Simulation summary

Calculations on NbO4Ru (space group Cmmm) (shear strain of +6.75% between the [100] and [001] directions) with GGA-PBE yield a calculated E_gap of 0.00 eV. With GGA-PBEsol, we obtain for GeTiO3 (space group Pm-3m) a νH of 0.305, a longitudinal sound velocity vl (polycrystalline) of 7.988 km/s, a polycrystalline transverse sound velocity of 4.235 km/s and a Debye temperature from elastic wave velocities of 627.9 K. With LDA, we obtain for sinoite (disilicon dinitride oxide) (+1% strain applied along the [100] axis) an E_strained − E_unstrained of 0.951 meV per atom and a uniaxial tensile stress (negative in compression) of 2.755 GPa. Calculations on In2S2Se2Zn (space group Cmm2) with LDA (remark: without LO-TO splitting) yield a top zone-centre optical mode of 318 cm⁻¹. Calculations on CrO7Rb2V2 (space group P-42_1m) with PBE+U yield a unit cell dimension a of 9.046 Å and a unit-cell edge length c of 5.732 Å. With PBE+D3, we obtain for SbBP2 (space group P3m1) a calculated E_gap of 0.00 eV. Calculations on MoSi2-type AlAu2 (space group I4/mmm) with MACE-MPA-0 (machine-learned potential) yield a formation enthalpy of -0.31 eV per atom. Experimentally, AlAu2 (γ) has a formation enthalpy of -104.7 kJ/mol. Calculations on body-centered cubic vanadium metal (+1.5% equibiaxial strain in (110)) with GGA-PBE yield a density of electronic states g(E) within roughly 0.2 eV on either side of the Fermi level of 1.721 states/eV per atom, a mean carrier speed at the Fermi energy of 4.015 10⁵ m/s, an E_strained − E_unstrained of 2.955 meV per atom and a half-trace of the in-plane stress tensor (compression negative) of 2.030 GPa. Calculations on Co3Fe13 (space group P4/mmm) (under biaxial strain of +3% in the (001) plane, other dimensions fixed) with GGA-PBE yield a nearest-neighbor distance averaged over all atoms of 2.513 Å, a minimum distance from Fe to its nearest neighbors of 2.509 Å and a first-shell Fe bond distance (max.) of 2.526 Å. Calculations on C3Ge2Si4Sn (space group P3m1) with GGA-PBEsol yield a volume of 14.4 Å³/atom. Calculations on MgB2ZrO6 (space group R-3) with GGA-PBE (remark: doubtful: it includes the strain energy of another functional's geometry) yield a formation enthalpy of -2.79 eV per atom. With r²SCAN, we obtain for CsCl-type LiAg (space group Pm-3m) a bulk modulus of 46 GPa. With GGA-PBEsol, we obtain for AlGa2N5Sc2 (space group I4mm) (same cell size and shape as Sc2In2AlN5) a calculated Eg (direct) of 0.576 eV. Calculations on HgNaSb (space group P6_3/mmc) with GGA-PBEsol yield a lowest q = 0 optical phonon frequency ν_opt (minus sign if imaginary) of -58.53 cm⁻¹. With r2SCAN+rVV10, we obtain for hexagonal tungsten silicide (-2% equibiaxial strain in (11-20)) a volume of 12.9 Å³/atom. In the lab, unstrained WSi2 (I4/mmm) shows a volume of 13.48 Å³/atom (diffraction). Calculations on Ga3Ge2 (space group P4/mbm) with r²SCAN (remark: doubtful) yield a volume of 19.4 Å³/atom.